First-principles data

Crystal	Space group	Case	Theory	Remark	Result	experiment
GaS	-	sheet	GGA-PBE	-	mean in-plane Young's modulus of the sheet 77.99 N/m	-
wurtzite ZnSe	P63mc	-1.2% biaxial strain in the (10-10) plane	r²SCAN	-	theoretical band gap 1.80 eV	unstrained ZnSe (wurtzite, P63mc): band gap = 2.83 eV
monoclinic LuGa$_2$AlO$_6$	Cm	-	SevenNet-l3i5 (machine-learned potential)	-	shear modulus (Hill average) 63.76 GPa; Young's modulus (Hill average) 166.2 GPa; Poisson's ratio (Hill average) 0.303; longitudinal speed of sound in a polycrystal 6.053 km/s; transverse speed of sound in a polycrystal 3.216 km/s; elastic Debye temperature 470.2 K	-
HfTiC2	C2/m	-	r²SCAN	-	volume 11.4 Å³ per atom	-
rhombohedral Ta$_3$Ti$_2$C$_3$Si$_2$	R3m	-	GGA-PBEsol	-	volume 12.9 Å³ per atom	-
SrAg2ZrSn2	R3m	+0.8% biaxial strain in the (0001) plane	GGA-PBEsol	-	strain normal to the (0001) plane -0.899 %	-
W7Mo	P-4m2	+1.5% uniaxial strain along [110]	GGA-PBEsol	-	density of states within about 0.2 eV of the Fermi level 0.341 states/eV per atom; energy relative to the unstrained cell 3.280 meV/atom; uniaxial stress, positive in tension 4.417 GPa	-
monoclinic ordered MoS$_{0.75}$Te$_{1.25}$	Pm	+1.5% biaxial strain in the (001) plane	PBE+D3(BJ)	-	lattice constant a 5.856 Å; lattice constant b 3.404 Å; lattice constant c 13.43 Å; density 6.941 g/cm³; mean distance to the nearest neighbour 2.537 Å; shortest distance from Mo to its first shell of neighbours 2.394 Å	-
orthorhombic ordered Ta$_{0.5}$Nb$_{0.5}$P	Pmm2	+0.8% uniaxial strain along [010]	GGA-PBEsol	doubtful	mean Fermi velocity 3.319 10⁵ m/s	-
monoclinic Sc$_2$AlInN$_4$	Cm	-	B3LYP	-	theoretical smallest direct gap 3.098 eV	-
orthorhombic Cd$_2$ZnS$_3$	Imm2	-	SevenNet-0+D3(BJ) (machine-learned potential)	-	volume 23.2 Å³ per atom	-
NiAs-type chromium monoantimonide	-	at 7.5 GPa	LDA	-	volume 17.4 Å³ per atom	CrSb (P63/mmc) at ambient pressure: volume = 19.88 Å³/atom (diffraction)
tetragonal MnFe	P4/mmm	+0.8% uniaxial strain along [001]	MACE-MPA-0 (machine-learned potential)	-	energy relative to the unstrained cell 0.424 meV/atom; uniaxial stress, positive in tension 1.623 GPa	-
monoclinic FeCo$_2$PdB$_4$	Pm	-	PET-OMat-S (machine-learned potential)	-	shear modulus (Hill average) 105.8 GPa; Young's modulus (Hill average) 280.2 GPa	-
CoRu	P63/mmc	-	rSCAN	-	magnetic moment 1.07 μB per atom	-
orthorhombic PbGeO$_4$	Cmmm	-	GGA-PBE	-	bulk modulus 154 GPa	-